Crystal  Symmetry  System  Method  Remark  Result  experimental value
AlInB2N4  Cm  -  HSE06@PBE  -  theoretical band gap Eg 2.20 eV  -
AlAuFeMn  F-43m  Co substituting for Au, 1 in 8  PET-OMat-S (machine-learned potential)  -  substitution energy E_sub -0.40 eV  -
Cu3Au-type Ni3Mn(111) surface  -  4.0 Å film  DFT (PBEsol)  -  surface energy 2.35 J/m2  -
DyLiS2(11-20) surface  R-3m  3.9 Å film  DFT (PBE)  -  average nearest-neighbor distance 2.421 Å; geometric slab thickness excluding atomic radii 2.059 Å; closest atom–atom distance 2.372 Å  -
Ge7Si(110) surface  C2/m  13.0 Å film, hydrogen-capped  r2SCAN meta-GGA  -  ionization energy 4.57 eV  -
VMoW2S8  Pmm2  Re substituting for W (site 1 of 2), 1 in 4  DFT (PBE)  -  near-Fermi-level density of states (DOS, window half-width ≈ 0.4 eV) 0.223 states/eV per atom  -
NiCoSi2(110) surface  Pmc21  8.2 Å film  r2SCAN meta-GGA  doubtful: it includes the strain energy of another functional's geometry  surface energy 1.91 J/m2  -
Hf2SSe2Te  P3m1  Br substituting for Te, 25% Br  r2SCAN+D3(BJ)  doubtful  near-Fermi-level density of states (DOS, window half-width ≈ 0.4 eV) 0.189 states/eV per atom  -
ZnTe  -  -  PBE0@PBE  -  theoretical smallest valence-to-conduction band gap at the same k-point 2.661 eV  band gap = 2.25 eV (zinc blende)
AlAs  -  Si substituting for As, 1 in 27  DFT-LDA  -  theoretical width of the largest electronic gap close to EF 1.406 eV; theoretical energy separation between the highest filled and lowest empty states 0.000 eV  undoped AlAs (F-43m): band gap = 2.16 eV
TiZrS2(110) surface  P4mm  7.4 Å film  PET-OMat-S (machine-learned potential)  -  surface energy 0.50 J/m2  -
CdHgSeTe  R3m  Al substituting for Cd, 1 in 7  DFT (PBEsol)  -  lattice constant a 4.466 Å; lattice parameter c 21.78 Å; avg. dopant–NN distance (4 neighbors) 2.583 Å; relative change in mean atomic volume -0.503 %  -
ZrTiO4  I-4m2  (100) surface, 3.9 Å film  DFT-LDA  -  electron affinity (EA) 3.85 eV  -
Sn4S3Se5  P1  Bi substituting for Sn (site 3 of 4), 1 in 8  rev-vdW-DF2  -  theoretical width of the largest electronic gap close to EF 0.302 eV; theoretical energy separation between the highest filled and lowest empty states 0.000 eV  -
InAgRb2Cl6 double perovskite  -  -  PET-OMat-S (machine-learned potential)  -  formation energy per atom -1.52 eV/atom  -
HgMnRb2F6  Fm-3m  -  DFT (PBEsol)  -  formation energy per atom -2.34 eV/atom  -
Ti3TaSi4  Pmmm  Zr substituting for Ti (site 2 of 3), 16.7% Zr  r2SCAN meta-GGA  -  lattice constant a 3.641 Å; b-axis length 4.444 Å; lattice parameter c 7.534 Å; avg. dopant–NN distance (12 neighbors) 2.878 Å; relative change in mean atomic volume 2.832 %  -
anti-K2NiF4-type Ca4P2O(100) surface  -  11.3 Å film  PET-MAD-S 1.6 (machine-learned potential)  -  surface energy 1.05 J/m2  -
PtZrSi2(100) surface  Pmn21  4.1 Å film  DFT (PBEsol)  -  average nearest-neighbor distance 2.499 Å; geometric slab thickness excluding atomic radii 2.285 Å; closest atom–atom distance 2.416 Å  -
AlInO3  P63/mmc  neutral O vacancy (4-fold site), 40-atom cell  B3LYP  -  theoretical energy separation between the highest filled and lowest empty states 2.195 eV  -
AgCrS2  R3m  (11-20) surface, 6.9 Å film  DFT-LDA  doubtful: it includes the strain energy of another functional's geometry  surface energy 0.92 J/m2  -
PbSn3Se4  Pm-3m  -  DFT-LDA  -  bulk modulus 62 GPa  -
NaLiO  P63/mmc  neutral O interstitial, 24-atom cell, from the pure elements  PBE+D3(BJ)  doubtful: it includes the strain energy of another functional's geometry  formation energy -0.55 eV  -
stishovite (SiO2)  -  (110) facet, 14.8 Å film  MACE-MPA-0 (machine-learned potential)  -  surface energy 1.02 J/m2  SiO2 (phase not stated): mean surface energy = 0.307 J/m² (silica)